CaPd2As2P2 (Immm) was studied in r²SCAN, where its average DOS within approximately ±0.4 eV of the Fermi level equals 0.215 states/eV per atom and its maximum zone-centre phonon frequency ω_max of the modelled cell equals 436.2 cm^-1.

CrS₂ (#205) was studied in r2SCAN+SOC, where its average DOS within approximately ±0.4 eV of the Fermi level equals 0.166 states/eV per atom, its maximum site-projected spin moment equals 2.812 μ_B and its magnitude of the largest atomic orbital magnetic moment equals 0.014 μ_B.

NiSbAs (#14) was studied in r²SCAN, where its average DOS within approximately ±0.4 eV of the Fermi level equals 0.370 states/eV per atom.

Within r²SCAN, body-centered cubic V is found to have an average DOS within approximately ±0.4 eV of the Fermi level of 1.611 states/eV per atom, an orientationally averaged unscreened plasma frequency of 8.229 eV and a ρ × λ (directional average) of 3.503 10⁻¹⁶ Ω m². Measurements on it find a plasma energy of 5.16 eV (Drude fit by eye to infrared optical constants).